| formula | space group | system | functional | remark | result | experiment |
|---|---|---|---|---|---|---|
| PuIn2 | Fd-3m, No. 227 | - | PBEsol | - | lattice constant a 8.382 Å; calculated density 10.69 g/cm3; ⟨d_NN⟩ 3.134 Å | - |
| TiMnFePt | Pmmm, No. 47 | -1.2% uniaxial strain along [001] | PBEsol | - | lattice constant a 3.458 Å; b 3.894 Å; c-axis lattice parameter 3.927 Å; calculated density 11.11 g/cm3; ⟨d_NN⟩ 2.604 Å; minimum first-shell distance around Fe 2.604 Å | - |
| 87R-SiC | R3m | +0.75% uniaxial strain along [1-100] | HSE06 | - | lattice constant a 3.090 Å; c-axis lattice parameter 218.5 Å; calculated density 3.221 g/cm3; ⟨d_NN⟩ 1.884 Å; minimum first-shell distance around Si 1.883 Å; longest Si bond length in the first coordination shell 1.891 Å | unstrained SiC (75R, R3m): a = 3.08, c = 188.9 Å; unstrained SiC (α (6H), P63mc): density = 3.2 g/cm³ |
| Sc4Se3Te3 | R-3m, No. 166 | -0.75% biaxial strain in the (0001) plane | HSE06+D3 | - | lattice constant a 3.954 Å; c-axis lattice parameter 59.75 Å; calculated density 4.923 g/cm3; ⟨d_NN⟩ 2.751 Å; minimum first-shell distance around Sc 2.607 Å; longest Sc bond length in the first coordination shell 2.857 Å | - |
| Au2Ag2Ga | P4/mbm | -3% uniaxial strain along [110] | r2SCAN | doubtful: two programs disagree under PBEsol | lattice constant a 6.649 Å; c-axis lattice parameter 4.190 Å; longest Au bond length in the first coordination shell 2.917 Å | - |
| AlB2P3 | P6_3mc, No. 186 | - | r2SCAN | - | lattice constant a 3.387 Å; c-axis lattice parameter 17.37 Å; calculated density 2.724 g/cm3; ⟨d_NN⟩ 2.038 Å | - |
| Ta4Ga3Al | Pmm2, No. 25 | +1% uniaxial strain along [001] | r2SCAN | - | lattice constant a 3.454 Å; b 3.764 Å; c-axis lattice parameter 10.04 Å; calculated density 12.22 g/cm3; ⟨d_NN⟩ 2.533 Å; minimum first-shell distance around Ga 2.424 Å | - |
| Pb2Cd2SSe3 | Cm, No. 8 | at 1.5 GPa | HSE06 | - | lattice constant a 13.65 Å; b 4.123 Å; c-axis lattice parameter 7.149 Å; calculated density 7.615 g/cm3; ⟨d_NN⟩ 2.843 Å; minimum first-shell distance around S 2.766 Å | - |
| Nb4N5 | I4/m, No. 87 | - | r2SCAN | - | lattice constant a 6.878 Å; c-axis lattice parameter 4.281 Å; calculated density 7.243 g/cm3; ⟨d_NN⟩ 2.111 Å | a = 6.873, c = 4.298 Å (diffraction) |
| Heusler MnCo2Si | Fm-3m, No. 225 | - | PBEsol | - | lattice constant a 5.558 Å; calculated density 7.771 g/cm3; ⟨d_NN⟩ 2.407 Å; minimum first-shell distance around Si 2.407 Å; longest Si bond length in the first coordination shell 2.407 Å | a = 5.66 Å (L2_1) |
| Ba2SiTeSe3 | P2_1/m, No. 11 | - | r2SCAN | - | lattice constant a 7.144 Å; b 7.159 Å; c-axis lattice parameter 9.336 Å; calculated density 4.878 g/cm3; ⟨d_NN⟩ 2.602 Å; lattice angle β of the conventional cell 107.9 degrees | - |
| wurtzite CdO | - | +2% uniaxial strain along [11-20] | PBEsol | - | lattice constant a 3.631 Å; c-axis lattice parameter 5.604 Å; calculated density 6.574 g/cm3; ⟨d_NN⟩ 2.189 Å; minimum first-shell distance around O 2.189 Å; longest O bond length in the first coordination shell 2.220 Å | unstrained CdO (cubic, Fm-3m): density = 8150 kg/m³ (298 K) |